HSE06 gives Ru2O5 (#12) a calculated band gap E_g of 0.00 eV.
HSE06 gives TlNi3O6 (C2/m) a calculated band gap E_g of 0.00 eV.
r2SCAN gives the Rh4Cr3(100) surface (#12) (8.2-Å-thick slab) (remark: doubtful) a calculated band gap E_g of 0.00 eV.
Measurements on bulk Sn2Nb (Fddd) find a band gap of 0 eV (a metal, no gap). r2SCAN+D3(BJ)-ATM predicts that the Sn2Nb(001) surface (#139) (9.3-Å-thick slab) has a calculated band gap E_g of 0.00 eV.